Crystal, Space group, Theory, Remark, Result
Co2Ni2Pt, I4/mmm, r2SCAN meta-GGA, -, incompressibility 223 GPa
InO5PZn, C2/c, "a hybrid's calculation of manganese's light (HSE06 ΔSCF on r2SCAN+U's structure, scaled to measurement)", -, emission energy E_em of Mn²⁺ 1.65 eV
Al7Ru5Y, Imm2, DFT (PBEsol), -, formation enthalpy -0.48 eV/atom
NNd5Se4, C2/m, DFT (PBEsol), 4f moments left out, net magnetization 0.00 μB per atom
Fe4Pt5, I4/mmm, r2SCAN meta-GGA, the magnetic order is undecided, net magnetization 1.66 μB per atom
SrSc11Zr4N16, I4/mmm, r2SCAN meta-GGA, -, net magnetization 0.00 μB per atom
rock-salt thorium monocarbide (100), Fm-3m, r2SCAN meta-GGA, -, γ_surf 0.88 J/m²
Ce24CsO48, C2/m, r2SCAN meta-GGA, the magnetic order is undecided, largest atom-resolved magnetic moment 0.12 Bohr magnetons; μ_0M_s 0.01 T; magnitude of the spin polarization at the Fermi level 80 %